Ca4Rh7Bi6 (Im-3m) by r2SCAN → mass per unit volume 9.90 g/cm^3, energy relative to competing phases -53 meV per atom, E_coh 4.09 eV per atom, electronic DOS g(EF) 0.36 per eV per atom
K10O3I4 (I4/mmm) by HSE06 → calculated smallest direct gap 2.36 eV, calculated band gap in the presence of spin-orbit coupling 2.35 eV
Sr2Cu2HfS5(10-1) surface (C2/m) by r2SCAN → E_surf 0.35 J m⁻²
Ga2Si2O7 (P2_1/c), element: Si by r2SCAN, with a core hole → average Si 2p3/2 core-electron binding energy (CEBE) in the core-hole approach 99.56 eV, range of Si 2p3/2 core-level binding energies across sites 0.00 eV
PrPt2Zn4(701) surface (P4_2/mnm) by r2SCAN → WF 3.65 eV
Cs16SeF15 (Fm-3m) by r2SCAN → mass per unit volume 5.07 g/cm^3, E_coh 3.43 eV per atom
orthorhombic ZnSnN2 (Pna21), neutral N vacancy by r2SCAN → M_tot(with vacancy) − M_tot(pristine) 0.00 Bohr magnetons
Nd4CuTe3 (Pm-3m) by r2SCAN → E_f -1.22 eV per atom
PrZnSbO (P4/nmm) by HSE06 → E_f -1.77 eV per atom
TiWB (Cmcm) by r2SCAN → incompressibility 252 GPa
Nb5Pd2 (Fmmm) by a learned potential, on slabs that it relaxed and DFT didn't → mean surface energy γ of the equilibrium morphology (slabs relaxed by ML force field, not by DFT) 2.55 J m⁻², Wulff area fraction of the main facet family from slabs relaxed with a machine-learning potential but not with DFT 34 %, equilibrium morphology flatness from MLFF-optimised slabs without DFT re-optimisation 1.08, equilibrium morphology elongation (slabs optimised with an ML potential, not with DFT) 1.01, sphericity of the equilibrium crystal shape from slabs relaxed with a machine-learning potential rather than DFT 0.96
Ti3ON (R3c) by LDA → total magnetic moment per atom 0.00 μB per atom
RuAl6 (Cmcm) by r2SCAN → E_f -0.35 eV per atom
fcc Nd (Fm-3m), spin polarisation off by r2SCAN → average volume per atom 35.5 Å3/atom; vs experimental value: Nd (P63/mmc): volume = 34.18 Å³/atom (diffraction)
LaCu5Si3 (Pnma) by r2SCAN → total magnetic moment per atom 0.00 μB per atom
Mg2SnGeP4 (I-4) by the Wannier-Mott model (on r2SCAN's masses and permittivity) (remark: by the Wannier-Mott model) → calculated excitonic binding energy entering the optical bandgap 0.04 eV
BaCrN2 (Cmce) by r2SCAN → mass per unit volume 5.56 g/cm^3, energy relative to competing phases 29 meV per atom, E_coh 4.75 eV per atom, electronic DOS g(EF) 0.21 per eV per atom
CuZn15Sn16Sb32 (P-4) by HSEsol → average volume per atom 30.7 Å3/atom
Co8Rh15ZrS32 (Cm) by r2SCAN → rigidity modulus 46 GPa, tensile modulus 122 GPa
Dy3Co6Sn5 (Immm) by r2SCAN+rVV10 → mass per unit volume 9.33 g/cm^3, energy relative to competing phases 53 meV per atom, electronic DOS g(EF) 0.61 per eV per atom
Y20CrSi11 (Amm2) by r2SCAN → average volume per atom 25.0 Å3/atom
NaNb3O8 (P2_1/c) by r2SCAN → incompressibility 107 GPa
orthorhombic YFeO3 by r2SCAN+U → calculated band gap Eg 2.69 eV; vs experimental value: band gap = 2.6 eV (n-type)
Bi2WO4(TeO3)2 (C2/c) by r2SCAN+rVV10 → rigidity modulus 30 GPa, tensile modulus 79 GPa